Calculated properties

Q: What does PET-MAD-S 1.6+D3(BJ) (machine-learned potential) give for a sheet of BiSbS3 (remark: without LO-TO splitting)?
A: The ω_max(Γ) is 274 cm-1.

Task: estimate the GGA-PBEsol result for NbK₃O₈ (space group No. 121) (remark: without LO-TO splitting).
Answer: ω_max(Γ) 913 cm-1
In the lab, NbK3O8 (I-42m) shows a highest zone-centre phonon of 840 cm⁻¹ (powder, room-temperature Raman).

Q: What does GGA-PBEsol give for Al2AsSb (space group R3m) (-2% uniaxial strain along [11-20]) (remark: without LO-TO splitting)?
A: The ω_max(Γ) is 358 cm-1.

Task: estimate the GGA-PBEsol result for gadolinium oxytelluride (space group No. 139) (remark: without LO-TO splitting).
Answer: ω_max(Γ) 490 cm-1

Q: What does SevenNet-0 (machine-learned potential) give for YScGa2O6 (space group P-3m1) (remark: without LO-TO splitting)?
A: The ω_max(Γ) is 668 cm-1.

Q: What does SevenNet-l3i5 (machine-learned potential) give for Mo₂WHfN₄ (space group No. 10) (remark: without LO-TO splitting)?
A: The ω_max(Γ) is 604 cm-1.

Q: What does SevenNet-0 (machine-learned potential) give for GaAlTe3 (space group C2/m) (remark: without LO-TO splitting)?
A: The ω_max(Γ) is 240 cm-1.

Task: estimate the GGA-PBEsol result for TlAgLu₂ (space group No. 225) (remark: without LO-TO splitting).
Answer: ω_max(Γ) 104 cm-1

Task: estimate the revPBE result for zirconium oxide (space group No. 225) (with the lattice vectors of CeO₂) (remark: without LO-TO splitting).
Answer: ω_max(Γ) 391 cm-1
Measurements on unstrained ZrO2 (monoclinic, P21/c) find a highest zone-centre phonon of 757 cm⁻¹ (highest Raman-active mode, Raman spectroscopy).

Q: What does SevenNet-l3i5 (machine-learned potential) give for Sn₂GeSiO₈ (space group No. 35) (remark: without LO-TO splitting)?
A: The ω_max(Γ) is 794 cm-1.

Q: What does r2SCAN+D3(BJ) give for anti-CdCl2-type cesium monoxide (+2.4% biaxial strain in (0001), no Poisson relaxation) (remark: without LO-TO splitting)?
A: The ω_max(Γ) is 266 cm-1.

Task: estimate the MACE-MPA-0 (machine-learned potential) result for WZrN₂ (space group No. 164) (remark: without LO-TO splitting).
Answer: ω_max(Γ) 450 cm-1